Simulation summary

| Compound | Space group | System | Functional | Result | measured |
|---|---|---|---|---|---|
| Bi2AuZr6 | P31m | niobium atom occupying a zirconium lattice site (NbZr) (11-fold site), 1-in-18 replacement | DFT-r2SCAN | substitution energy 1.21 eV | - |
| AgGaS2 (AGS) | P3m1 | - | PET-OMAD-S (machine-learned potential) | bulk modulus 81 GPa | AgGaS2 (I-42d): bulk modulus 72.2 GPa (average of published measurements) |
| Al4Ni2PtCu | C2/m | - | DFT-PBEsol | density of states within about 0.4 eV of the Fermi level 0.340 states/eV per atom | - |
| In4GeS3 | I4/mmm | (100) surface, 8.4 Å film | DFT-r2SCAN | mean distance to the nearest neighbour 2.754 Å; distance between the film's outermost nuclei 6.003 Å; shortest distance between two atoms 2.676 Å | - |
| Fe3Pt2 | - | (001) film, about 9 Å thick ({100} on the underlying cubic axes) | DFT (LDA) | density of states within about 0.2 eV of the Fermi level 0.998 states/eV per atom; spin polarisation near the Fermi level -60.69 %; largest spin moment on one atom 2.965 μB | - |
| CsMgBr3 (cesium magnesium tribromide) | P63/mmc | neutral cesium vacancy (VCs), 30-atom host supercell, chemical potentials taken from the elemental phases | DFT-PBEsol | formation energy 5.00 eV | - |
| InNb15 | Pm-3m | neutral nitrogen at an interstitial site (N_i), 32 atoms/cell | SOGGA | density of states within about 0.4 eV of the Fermi level 1.038 states/eV per atom | - |
| stannite Cu2ZnSiTe4 | I-42m | Sn substituting for Te, 1 in 16 | DFT-r2SCAN | substitution energy 1.78 eV | - |